With r2SCAN, we obtain for a neutral Ni vacancy (site 2 of 3) in Ni3Au3InSn5 [P3m1] (36-atom cell) a density of states within about 0.4 eV of the Fermi level of 0.429 states/eV per atom. With PBEsol+D3, we obtain for Hg replacing Cu (HgCu) (site 1 of 2) in enargite-type copper selenophosphate (8.33% Hg doping) a theoretical gap between filled and empty levels of 0.000 eV. Calculations on the (100) surface plane of BaCa [P4/nmm, no. 129] (7.0-Å-thick slab) with HSE06 yield a work function of 2.55 eV. Calculations on the (010) surface of La2YScO6 [P21/c] (8.9 Å film) with HSE06 yield a theoretical band gap of 4.52 eV. With PBEsol, we obtain for PdAuBi4 [P2_1/c, no. 14] a bulk modulus of 79 GPa. Calculations on Ga replacing Ge (GaGe) in Mn2Ni3Ge [R-3m, no. 166] (1 of 4 replaced) with HSE06 yield a density of states within about 0.4 eV of the Fermi level of 0.345 states/eV per atom, a spin polarisation near the Fermi level of -22.21 %, a net spin moment of the cell of 39.69 μB and a largest spin moment on one atom of 4.341 μB. With r2SCAN, we obtain for NiAu [P4/nmm] a formation energy of 0.09 eV per atom. With r2SCAN, we obtain for the (10-10) surface plane of CaCu2Si [R-3m, no. 166] (4.7-Å-thick slab) a surface energy of 1.21 J/m². With r2SCAN, we obtain for triiron silicide [P6_3/mmc, no. 194] a net magnetic moment of 1.79 μB per atom. As measured, Fe3Si (DO3, Fm-3m) has a saturation moment per atom of 1.2 μB (extrapolated to 0 K). With HSE06, we obtain for the (110) surface plane of AuNiSb [F-43m, no. 216] (4.2-Å-thick slab) a work function of 4.70 eV. Calculations on a neutral Be vacancy (4-fold site) in NaBe4As3 [R-3m] (32-atom cell, from the pure elements) with SCAN (remark: doubtful) yield a formation energy of 0.36 eV. With rev-vdW-DF2, we obtain for Si substituting for C in TiNb2C2 [C2/c] (1 in 12) (remark: doubtful: it includes the strain energy of another functional's geometry) a substitution energy of 3.27 eV. Calculations on Ga replacing Al (GaAl) (site 4 of 5) in Pt3NiAl5 [P3m1, no. 156] (1 of 20 replaced) with HSE06 (remark: doubtful: it includes the strain energy of another functional's geometry) yield a substitution energy of 0.48 eV. With LDA, we obtain for the (111) surface plane of elemental selenium [Pm-3m, no. 221] (6.4-Å-thick slab) a density of states within about 0.2 eV of the Fermi level of 0.755 states/eV per atom. With PBEsol, we obtain for the (110) surface plane of Mn4FeAl5 [P4/mmm, no. 123] (7.9-Å-thick slab) a net magnetic moment of 1.14 μB per atom. With SevenNet-0 (machine-learned potential), we obtain for Mg5Pt6Al [Immm, no. 71] a volume of 15.7 Å³ per atom. Calculations on the (100) surface plane of LaNiRuGe2 [I-4m2, no. 119] (6.1-Å-thick slab) with HSE06 yield a theoretical band gap of 0.00 eV. Calculations on Al replacing Ga (AlGa) (4-fold site) in Ba2Au4AgGa3 [P-4m2, no. 115] (1 of 12 replaced) with r2SCAN yield a lattice constant a of 4.704 Å, a lattice constant c of 10.53 Å, a mean distance from the doped site to its 4 nearest neighbours of 2.699 Å and a change in volume per atom of -0.003 %. With rSCAN, we obtain for Be2SeTe [I-42d] a formation energy of -0.69 eV per atom. With HSE06, we obtain for the (110) surface plane of Ta2Ru3IrAl2 [P4mm, no. 99] (4.3-Å-thick slab) (remark: doubtful: it includes the strain energy of another functional's geometry) a surface energy of 2.43 J/m². With optPBE-vdW, we obtain for SrCuZn3 [Cmcm] (remark: doubtful: it includes the strain energy of another functional's geometry) a formation energy of -0.22 eV per atom. Calculations on Ge replacing Ga (GeGa) (site 2 of 2) in hexagonal digallium trisulfide (1 of 12 replaced) with HSE06 (remark: doubtful) yield a theoretical widest gap near the Fermi level of 1.486 eV. Experimentally, undoped Ga2S3 (monoclinic, Cc) has a band gap of 3.05 eV (single crystal, 300 K, thermoreflectance). Calculations on Pt4Sn [C2/c, no. 15] with r2SCAN yield a density of states within about 0.4 eV of the Fermi level of 0.550 states/eV per atom. Calculations on SnO2 [P1] with LDA yield a theoretical widest gap near the Fermi level of 2.487 eV and a theoretical gap between filled and empty levels of 2.487 eV. When SnO2 (phase not stated) is measured, the band gap is 3.5 eV (approximate value, undoped n-type). With MS-B86bl, we obtain for Ta replacing Mg (TaMg) in pseudobrookite magnesium dititanate (1 of 6 replaced) (remark: doubtful) a net spin moment of the cell of 0.999 μB. With rVV10, we obtain for CaIrNiP2 [I-4m2] a density of states within about 0.4 eV of the Fermi level of 0.620 states/eV per atom. Calculations on the (010) surface plane of PbSnSTe [Cm, no. 8] (4.3-Å-thick slab) with LDA yield an electron affinity of 3.57 eV. With r2SCAN, we obtain for a neutral Rh vacancy (site 4 of 4) in SrLa3Rh8 [R3m] (36-atom cell) a density of states within about 0.4 eV of the Fermi level of 0.702 states/eV per atom. Calculations on SrY2S3 [P-3m1, no. 164] with r2SCAN yield a lattice constant a of 4.005 Å, a lattice constant c of 9.890 Å, a density of 4.372 g/cm³, a mean distance to the nearest neighbour of 2.809 Å and a shortest distance between two atoms of 2.751 Å. Calculations on V4Co2Ni3 [Fmm2] with PBEsol yield a density of states within about 0.4 eV of the Fermi level of 1.247 states/eV per atom and an energy of mixing from V4Co5 and V4Ni5 in the I4/mmm structure of 21.85 meV/atom. With TPSS, we obtain for Sb replacing Si (SbSi) (site 2 of 3) in Fe11Si5 [Pm-3m, no. 221] (20% Sb doping) a density of states within about 0.4 eV of the Fermi level of 0.760 states/eV per atom, a spin polarisation near the Fermi level of 25.98 %, a net spin moment of the cell of 13.71 μB and a largest spin moment on one atom of 2.697 μB. With PET-OMat-S (machine-learned potential), we obtain for Al replacing Fe (AlFe) in Fe2Co3Pt3 [Pmmm, no. 47] (1 of 8 replaced) a substitution energy of -1.34 eV.